With vdW-DF2, we obtain for Fr<sub>6</sub>Ga<sub>8</sub>Sn [Cm, no. 8] (intermediate defect pair) (remark: doubtful: it includes the strain energy of another functional's geometry) a pair interaction energy E<sub>int</sub> (negative values indicate attraction) of -0.185 eV.
Calculations on CdHg<sub>2</sub>Se<sub>3</sub> [Cc, no. 9] with r2SCAN+SOC (remark: doubtful: it includes the strain energy of another functional's geometry) yield an enthalpy of formation of -0.4 eV/atom.
With HSE06, we obtain for a (100)-oriented surface of perovskite LaVO<sub>3</sub> [Pnma, no. 62] (11.0-Å-thick slab) (remark: not the ground state) a maximum site-projected spin moment of 1.594 Bohr magnetons.
With HSE06, we obtain for a (010)-oriented surface of NiBi<sub>3</sub> [Pnma, no. 62] (8.2-Å-thick slab) (remark: doubtful: it includes the strain energy of another functional's geometry) an E<sub>surf</sub> of 0.5 J m-2.
With PBEsol, we obtain for CrCo<sub>2</sub> [Cmcm, no. 63] an enthalpy of formation of 0.0 eV/atom.
Calculations on the point defect Ni<sub>Co</sub> (site 1 of 3) in RuCo<sub>5</sub>Al<sub>6</sub> [C2/m, no. 12] (sublattice concentration 1/15) with PBEsol yield a density of electronic states g(E) within roughly 0.4 eV on either side of the Fermi level of 0.365 states/eV per atom.
Calculations on MoRu<sub>2</sub>Co [P-6m2, no. 187] with HSE06 yield a density of electronic states g(E) within roughly 0.2 eV on either side of the Fermi level of 0.730 states/eV per atom and a near-E<sub>F</sub> spin polarization of -39.87 %.
With r2SCAN+SOC, we obtain for a (010)-oriented surface of ScPtGa [Pnma, no. 62] (8.7-Å-thick slab) a WF of 4.4 eV.
Calculations on the neutral point defect F<sub>i</sub> in In<sub>2</sub>AlN<sub>2</sub>As [Imm2, no. 44] (supercell of 30 atoms) with r2SCAN+SOC yield a density of electronic states g(E) within roughly 0.4 eV on either side of the Fermi level of 0.086 states/eV per atom.
Calculations on the point defect Ge<sub>Si</sub> (9-fold site) in Nb<sub>5</sub>Si<sub>3</sub> [Fmmm, no. 69] (sublattice concentration 1/12) with r²SCAN yield a substitution energy E<sub>sub</sub> of 0.6 eV.
With r²SCAN, we obtain for the (100) surface of La2NiGaSi2 [Imm2] (8.3 Å film) an E<sub>surf</sub> of 1.3 J m-2.
With rVV10, we obtain for the (110) surface of NaSrAs [F-43m] (12.6 Å film) an electron affinity χ of 3.1 eV.
Calculations on MnFe<sub>3</sub>Sn<sub>2</sub>F<sub>12</sub> [C2, no. 5] with MACE-MPA-0 (machine-learned potential) yield a volume per atom of 16 Å³ per atom.
With r2SCAN+rVV10, we obtain for the point defect Co<sub>Pd</sub> (8-fold site) in Ti<sub>3</sub>Pd<sub>4</sub> [R-3, no. 148] (sublattice concentration 1/16) a substitution energy E<sub>sub</sub> of 0.5 eV.
Calculations on a (11-20)-oriented surface of PtNi<sub>3</sub> [R-3m, no. 166] (3.9-Å-thick slab) with LDA yield a theoretical band gap of 0.0 eV.
Calculations on cubic diamond (C) with PBEsol yield a volume per atom of 6 Å³ per atom. Experiment gives C (Fd-3m) a volume of 5.67 Å³/atom (diffraction).